DFT results

crystal & space group & system & theory & volume [Å³/atom] & measured \\
\hline
rhombohedral NiRhF$_6$ & R$\bar{3}$ & - & r²SCAN & 12 & - \\
hexagonal Ba$_4$Cu$_3$Au & P$\bar{6}$m2 & - & PET-OMAD-S (machine-learned potential) & 36 & - \\
trigonal magnesium europium arsenide Mg2EuAs2 & P-3m1 & -1.5% equibiaxial strain in (0001) & PBEsol & 23 & - \\
monoclinic BaBi$_2$O$_4$ & C2/m & - & rVV10 & 20 & - \\
tetragonal lanthanum orthotantalate (LaTaO$_4$) & P4/nbm & - & HSE06 & 14 & LaTaO4 (Cmc21): volume 13.70 Å³/atom (diffraction) \\
rhombohedral SrClBr & R$\bar{3}$m & biaxial ε$_∥$ = +1%, (11$\bar{2}$0) plane & r²SCAN & 32 & - \\
orthorhombic TaNbMo$_2$P$_4$ & Amm2 & - & r²SCAN+SOC & 15 & - \\
BaGaAlSe4 & P4/nbm & +0.75% biaxial strain in the (001) plane & HSE06 & 30 & - \\
monoclinic GaIn$_4$BAs$_6$ & Cm & - & PET-OMat-S+D3(BJ) (machine-learned potential) & 25 & - \\
tetragonal Ni$_5$SbTe$_2$ & I4/mmm & under 8 GPa & LDA & 15 & - \\
Ga6P2AsSb3 & P3m1 & - & r²SCAN & 25 & - \\
orthorhombic CdSnPAs & I2$_1$2$_1$2$_1$ & biaxial ε$_∥$ = -2%, (100) plane & HISS & 26 & - \\
hexagonal BaAuP & P6$_3$/mmc & - & WC & 25 & - \\
InGa3PSb3 & P3m1 & -1% uniaxial strain along [0001] & PBEsol & 28 & - \\
tetragonal BaSr$_3$Ni$_4$Si$_4$ & I4mm & - & r²SCAN+SOC & 24 & - \\
orthorhombic AgSn$_5$ & Cmmm & - & PET-OMat-S (machine-learned potential) & 26 & - \\